Calculated properties

Task: estimate the GGA-PBE result for Fe4GeSi3 in R3 (+2% biaxial strain in the (0001) plane).
Answer: a 6.495 Å, cell length c 7.774 Å, ρ_calc 6.670 g/cm³, ⟨dNN⟩ 2.317 Å, minimum distance from Si to its nearest neighbors 2.316 Å and d_max from Si to its first coordination shell 2.847 Å

Q: What does GGA-PBEsol give for a sheet of VSnS4?
A: The a is 3.403 Å, the b-axis lattice constant is 6.224 Å, the ⟨dNN⟩ is 2.395 Å, the separation of the outermost nuclei along the surface normal is 2.864 Å, the minimum distance from V to its nearest neighbors is 2.354 Å and the d_max from V to its first coordination shell is 2.380 Å.

Task: estimate the r²SCAN result for Cu2CdSnO4 in P-3m1 (-0.8% biaxial strain in the (11-20) plane).
Answer: a 3.397 Å, cell length c 11.45 Å, ρ_calc 6.073 g/cm³, ⟨dNN⟩ 1.898 Å, minimum distance from Sn to its nearest neighbors 2.188 Å and d_max from Sn to its first coordination shell 2.204 Å

Q: What does DFT-LDA give for PtNiGeSi in Pmn21 (-1.5% uniaxial strain along [010])?
A: The a is 3.512 Å, the b-axis lattice constant is 5.402 Å, the cell length c is 5.830 Å, the ρ_calc is 10.64 g/cm³, the ⟨dNN⟩ is 2.384 Å and the minimum distance from Si to its nearest neighbors is 2.365 Å.

Task: estimate the GGA-PBEsol result for high quartz (silicon dioxide).
Answer: a 5.086 Å, cell length c 5.566 Å, ρ_calc 2.400 g/cm³, ⟨dNN⟩ 1.617 Å, minimum distance from Si to its nearest neighbors 1.617 Å and d_max from Si to its first coordination shell 1.617 Å
In experiments on SiO2 (P6222), a = 5.01, c = 5.446 Å (β-quartz) and the density is 2.53 g/cm³ (β-quartz, high-temperature form).

Task: estimate the GGA-PBEsol result for karrooite (magnesium dititanate) in Cmcm (at 6 GPa).
Answer: a 3.695 Å, b-axis lattice constant 9.599 Å, cell length c 9.845 Å, ρ_calc 3.805 g/cm³, ⟨dNN⟩ 1.869 Å and minimum distance from O to its nearest neighbors 1.792 Å
In the lab, MgTi2O5 (Cmcm) shows a = 3.739, b = 9.719, c = 10.016 Å (powder XRD, on the paper's own axes). In the lab, MgTi2O5 (Cmcm) at ambient pressure shows a density of 3.66 g/cm³.

Q: What does DFT-LDA give for NaAgSe in P4/nmm (+1.5% biaxial strain in the (001) plane)?
A: The a is 4.193 Å, the cell length c is 6.996 Å, the ρ_calc is 5.667 g/cm³, the ⟨dNN⟩ is 2.781 Å, the minimum distance from Ag to its nearest neighbors is 2.725 Å and the d_max from Ag to its first coordination shell is 3.159 Å.

Q: What does PBE+D3(BJ) give for Al3B5N8 in Imm2?
A: The a is 2.706 Å, the b-axis lattice constant is 26.85 Å, the cell length c is 4.601 Å, the ρ_calc is 2.454 g/cm³, the ⟨dNN⟩ is 1.567 Å and the minimum distance from Al to its nearest neighbors is 1.656 Å.